SrCuMnSe3 (P2_1/m) by DFT-r2SCAN => mean atomic volume 22.7 Å^3/atom
C4H12Cl2PdS2 (P2_1/c) by r2SCAN+rVV10 => mean atomic volume 11.2 Å^3/atom [measured: volume = 11.42 Å³/atom (98 K, diffraction)]
Li4CrPu3S8 (R-3m) by DFT-r2SCAN => mean atomic volume 20.1 Å^3/atom
CoRh3Ga2 (P4/mmm) by DFT-r2SCAN => mean atomic volume 13.3 Å^3/atom
Ca2Pd4SbAs3 (P-4m2) by DFT-r2SCAN => mean atomic volume 19.9 Å^3/atom
Y6Bi2SbSe3 (C2/m) by r2SCAN+rVV10 => mean atomic volume 27.0 Å^3/atom
Sr2Fe(PO4)3 (C2/c) by r2SCAN+U => mean atomic volume 12.8 Å^3/atom
Sr2CuAg4Al5 (Amm2) by DFT-r2SCAN => mean atomic volume 20.5 Å^3/atom
Y6PtP2S3 (C2/m) by DFT-r2SCAN => mean atomic volume 22.4 Å^3/atom
Li2SrNpCl8 (P2/m) by r2SCAN+rVV10 => mean atomic volume 26.3 Å^3/atom
Y3Au2Ga (P4/mmm) by DFT-r2SCAN => mean atomic volume 23.0 Å^3/atom
CaBiInCl6 (P-31c) by r2SCAN+rVV10 => mean atomic volume 31.6 Å^3/atom
Rb2Mg3NpF12 (R-3m) by r2SCAN+U => mean atomic volume 14.7 Å^3/atom
InIrF6 (C2/m) by r2SCAN+rVV10 => mean atomic volume 13.1 Å^3/atom
Rb2CaPbBi2 (Ibam) by r2SCAN+rVV10 => mean atomic volume 41.7 Å^3/atom
RbLiU2Se4 (Cmcm) by r2SCAN+rVV10 => mean atomic volume 28.0 Å^3/atom